TbCu₄In (F4̄3m), Tb-site Sc, on 1 of 4 sublattice sites by DFT (PBEsol) -> electronic density of states near the Fermi level (within about 0.4 eV) 0.908 states/eV per atom, spin polarisation in the vicinity of the Fermi level -80.44 %, net spin magnetic moment per cell 18.1 μB, largest atomic spin magnetic moment 5.880 μB
MgCuSb (P6₃mc) by PET-OMat-S (machine-learned potential) -> V/N 20 Å³/atom; vs experiment: MgCuSb (F-43m): volume = 19.55 Å³/atom (diffraction)